Computed values

formula	symmetry	case	experiment	functional	remark	result
CH4	No. 217	-	-	DD-RSH-CAM	-	calculated Eg^dir 13.02 eV
Rb2OsO2F4	C2/m	+2.25% shear strain between [010] and [100]	-	LDA	-	calculated Eg^dir 1.144 eV
Ge4SF6	No. 146	-	-	N12-SX	-	calculated Eg^dir 4.359 eV
SrV2O6	No. 12	-	-	HSE06	-	calculated Eg^dir 4.152 eV
MgZn5Te6	No. 156	-	-	r2SCAN0	-	calculated Eg^dir 3.248 eV
ZrTiS6	No. 6	[010]–[001] shear strain: +3.6%	-	HLE17	-	calculated Eg^dir 0.997 eV
Y2Tl2SSe3	No. 156	-	-	LDA	-	calculated Eg^dir 1.949 eV
GeTiO4	No. 65	lattice parameters set to GeSiO4 values	-	r²SCAN	-	calculated Eg^dir 2.008 eV
KNbO2	R3m	-	-	MS2	-	calculated Eg^dir 1.788 eV
orthorhombic LaYO3	Pnma	at 6 GPa	-	HSE06	-	calculated Eg^dir 6.375 eV
zinc-blende BP	F-43m	-3.6% uniaxial strain along [001], other dimensions held	BP (F-43m): smallest direct gap = 4.25 eV (film, photo- and electroreflectance)	r2SCANh	-	calculated Eg^dir 3.912 eV; E(ε) − E(0) 18.18 meV atom⁻¹; uniaxial stress σ (positive in tension) -13.89 GPa
K2NaAs	F-43m	-	-	HSEsol	-	calculated Eg^dir 1.102 eV
Cu2HgSnSe2Te2	No. 42	-	-	HSE06	doubtful	calculated Eg^dir 0.241 eV
YSc2In2N5	No. 166	-1.5% equibiaxial strain in (0001)	-	HSE06	-	calculated Eg^dir 2.900 eV
BeCd5Se2Te4	No. 156	-	-	r²SCAN	-	calculated Eg^dir 0.721 eV
rhombohedral LaAlO3	No. 167	+2% strain along the [11-20] axis, no transverse cell relaxation	unstrained LaAlO3 (perovskite, R-3c): band gap = 5.6 eV	WC	-	calculated Eg^dir 3.666 eV